DFT results

Compound; Space group; Case; expt.; Theory; Remark; Result
TlIn₃N₄; P3m1, trigonal; -; -; DFT (PBEsol); -; "a-axis lattice constant 3.569 angstrom; cell parameter along the c axis 11.57 angstrom"
ordered In₀.₅Ga₀.₅Se₀.₇₅Te₀.₂₅; Pm, monoclinic; free-standing 2D crystal, 1 layer; -; r2SCAN+rVV10; doubtful; CBM depth below vacuum 4.05 eV
beta-Si3N4; P63/m; (0001) surface, 4.4 Å film; Si3N4 (phase not stated): mean surface energy = 1.8 J/m² (powder, clean, not oxidised); DFT (PBEsol); doubtful: it includes the strain energy of another functional's geometry; specific surface energy 3.00 J m-2
ordered In₀.₅Al₀.₅N; R3m, rhombohedral; substitutional Pb impurity at the Al site (Pb_{Al}), 1 in 7; -; DFT (PBEsol); -; "a-axis lattice constant 3.359 angstrom; cell parameter along the c axis 16.46 angstrom; mean dopant-site bond length (CN = 4) 2.318 angstrom; ΔV/V (per-atom volumes) 4.019 %"
Pd2Si; P-62m; -; volume = 13.94 Å³/atom (diffraction); PET-OMat-S (machine-learned potential); -; cell volume per atom 14.4 Å3/atom
ilmenite NaNbO₃; -; -; "a = 5.343, c = 15.649 Å (time-of-flight powder neutron diffraction); NaNbO3 (Pbcm): density = 4.57 g/cm³ (theoretical (X-ray) density)"; DFT (PBE); -; "ρ 4.103 g/cc; mean nearest-neighbour (NN) spacing 1.997 angstrom; a-axis lattice constant 5.382 angstrom; cell parameter along the c axis 15.86 angstrom; mean Na–neighbor distance (6 nearest neighbors) 2.445 angstrom"
α-quartz SiO₂; -; -; band gap = 8.9 eV (hexagonal, direct); PBE0@PBE; -; theoretical band gap 8.29 eV
Zr₄PtZn; C2/m, monoclinic; (100) surface, 5.4 Å film; -; DFT (PBEsol); -; specific surface energy 2.16 J m-2
PtGe2; Pnnm; (010) surface, 6.2 Å film; -; DFT (PBE); -; work function φ 4.68 eV
B₆N₃AsP₂; P31m, trigonal; -; -; rev-vdW-DF2; -; cell volume per atom 9.2 Å3/atom
AgCd; P6̄m2, hexagonal; (112̄0) surface, 9.0 Å film; -; DFT (PBE); doubtful; near-Fermi-level density of states (DOS, window half-width ≈ 0.2 eV) 0.335 states/eV per atom
Al; -; -; shear modulus = 26.1 GPa (fcc, polycrystal), Young's modulus = 70 GPa (thin rod), C11 = 108.2 GPa (fcc, single crystal, 298 K), C12 = 62.2 GPa (fcc, single crystal, 298 K), C44 = 28.3 GPa (at room temperature, on a single crystal), Poisson's ratio = 0.345 (fcc); PET-OMat-S (machine-learned potential); -; "Voigt–Reuss–Hill shear modulus 26.90 GPa; aggregate Young's modulus Y (VRH) 72.20 GPa; C11 104.9 GPa; C12 61.80 GPa; C44 31.21 GPa; Poisson's ratio (Voigt–Reuss–Hill average) 0.342"
CdInAlO4; R3m; (11-20) surface, 8.4 Å film; -; MACE-MPA-0+D3(BJ) (machine-learned potential); -; specific surface energy 1.12 J m-2
Al₅GaSe₃S₃; -; free-standing 2D crystal; -; DFT (PBE); doubtful; unit cell dimension b 19.14 angstrom
CdHg₄ZnSe₆; Cm, monoclinic; (010) surface, 6.4 Å film; -; PBE+D3(BJ); doubtful: it includes the strain energy of another functional's geometry; specific surface energy 0.42 J m-2
Ga₃Al₄PAs₆; Cm, monoclinic; -; -; r2SCAN meta-GGA; doubtful: it includes the strain energy of another functional's geometry; ΔEf -0.56 eV per atom
InGa2Al2As5; Cm; -; -; HSE06@PBE; -; theoretical band gap 1.19 eV
TiTaAl₄; Amm2, orthorhombic; -; -; SevenNet-l3i5 (machine-learned potential); -; ΔEf -0.39 eV per atom
TiO; Pm3̄m, cubic; substitutional N impurity at the O site (N_{O}), 1 in 12; -; GFN1-xTB (tight binding); -; near-Fermi-level density of states (DOS, window half-width ≈ 0.4 eV) 1.507 states/eV per atom
ordered Hg₀.₅Cd₀.₅; R3̄m, rhombohedral; (112̄0) surface, 10.6 Å film; -; SevenNet-0 (machine-learned potential); -; specific surface energy 0.21 J m-2
Nb₄CN₃; Pm3̄m, cubic; -; -; PET-OMat-S (machine-learned potential); doubtful: the cell and its end members may not have kept one structure; mixing enthalpy with respect to Fm3̄m NbC and Fm3̄m NbN -13.69 meV atom⁻¹
GaAl₂As₃; Imm2, orthorhombic; (100) surface, 4.0 Å film; -; DFT (PBEsol); -; ionization potential 5.53 eV
AuCuSn₂; Imm2, orthorhombic; -; -; PET-MAD-S 1.6 (machine-learned potential); -; bulk modulus 82 GPa
SnTiS₄; P3̄m1, trigonal; -; -; r2SCAN+D3(BJ); -; "a-axis lattice constant 3.547 angstrom; cell parameter along the c axis 11.62 angstrom"